First-principles data

formula	symmetry	case	lab value	theory	remark	result
CaSc2O4	Cmcm, No. 63	-	-	DFT-r2SCAN	-	formation energy -3.7 eV per atom
KNaTiO3	C2/c, No. 15	-	-	DFT-HSE06	-	computed band gap 5.5 eV
Sb2Se2S	Pnma, No. 62	-	-	r2SCAN+rVV10	-	magnetic moment 0.0 μB per atom
Co7ZnSi16	Fm-3m, No. 225	-	-	DFT-r2SCAN	-	bulk modulus 182 GPa
CaCrF6	R-3, No. 148	-	-	r2SCAN+U	-	formation energy -3.3 eV per atom
Ca4MnO5 (001)	I4/m, No. 87	-	-	r2SCAN+U	-	ionization energy 3.4 eV
LaPt4In6	I-42m, No. 121	-	-	r2SCAN+rVV10	-	elongation of the equilibrium shape 1.02; flatness of the equilibrium shape 1; share of the equilibrium shape on its main form of face 19 %; mean surface energy of the equilibrium shape 1.37 J/m²; formation energy of a 5 nm particle -0.495 eV per atom; sphericity of the equilibrium shape 0.97
cubic perovskite SrSiO3	-	O vacancy defect (VO)	-	r2SCAN, against HSE06's band edges	-	defect's donor level, below the conduction-band bottom 1.13 eV; defect's deepest level, from the nearer band edge 1.38 eV
Sc6Fe2In	Immm, No. 71	-	-	DFT-r2SCAN	-	density 4.36 g/cm³; energy above competing phases 56 meV/atom; cohesive energy 4.16 eV/atom; states at Fermi level 0.82 per eV per atom
Ge2Te3	C2/m, No. 12	-	-	r2SCAN+rVV10	-	shear modulus 6 GPa; Young's modulus 16 GPa
Th5Cu6	Cmmm	(131) surface	-	DFT-r2SCAN	-	surface energy 1.2 J/m²
Ti3GeC2 MAX phase (20-21)	-	-	-	DFT-r2SCAN	-	surface energy 2.1 J/m²
Ca2Bi2O5	P-1, No. 2	interstitial Be (Be_i)	-	the study of a defect (r2SCAN, against HSE06's band edges)	-	defect's formation energy in mid-gap, under the growth that favours it 0.61 eV
SrNb8O14	Pbam, No. 55	interstitial N (N_i)	-	DFT-r2SCAN	-	volume that one added N atom takes up 8.7 Å³; change of the cell's net moment with one N atom added 0.00 μB
trirutile-type MgTa2O6	-	-	volume = 11.38 Å³/atom (diffraction)	r2SCAN+rVV10	-	volume 11 Å³ per atom
In5Sn2Bi5	C2/m	-	-	RPBE	+0.83 eV on another face	adsorption energy of O less that of CO by RPBE 0.49 eV
Ba4Mo3O10	I4/mmm	-	-	r2SCAN+U	-	formation energy -2.7 eV per atom
clinopyroxene SrMnGe2O6	-	-	-	r2SCAN+U	-	formation energy -2.3 eV per atom
GeSi15	P1	-	-	derived from a search for surface states (r2SCAN)	may differ on a face or cut of like energy	share of the crystal's semilocal gap that the face keeps 0.00 %
BaSrHfZrO6 (110)	F-43m, No. 216	-	-	DFT-r2SCAN	-	surface energy 1.4 J/m²
CdAlSbTe	R3m	start: r²SCAN	-	GW (G0W0 from r2SCAN)	-	computed band gap 2.3 eV
ScTaN2	P4/mmm	-	-	DFT-r2SCAN	-	bulk modulus 287 GPa
chalcopyrite-type CuPN2 (102)	-	-	-	r2SCAN+rVV10	a learned potential puts a cut that couldn't be used 0.13 J/m² lower	semilocal electron affinity 3.51 eV; semilocal ionisation energy 5.61 eV
ZrTaNi6 (011)	Pmma, No. 51	NM calculation	-	DFT-r2SCAN	-	work function 4.8 eV